According to HSE12s, WCo$_{5}$Si$_{4}$ [No. 123] has a calculated E$_{gap}$ of 0.00 eV.
According to PET-MAD-S 1.6+D3(BJ) (machine-learned potential), C$_{8}$H$_{10}$N$_{2}$ [No. 14] (at 8 GPa) has a cell volume per atom of 6.7 Å3/atom. Measurements on C8H10N2 (P21/c) at ambient pressure find a volume of 9.35 Å³/atom (295 K, diffraction).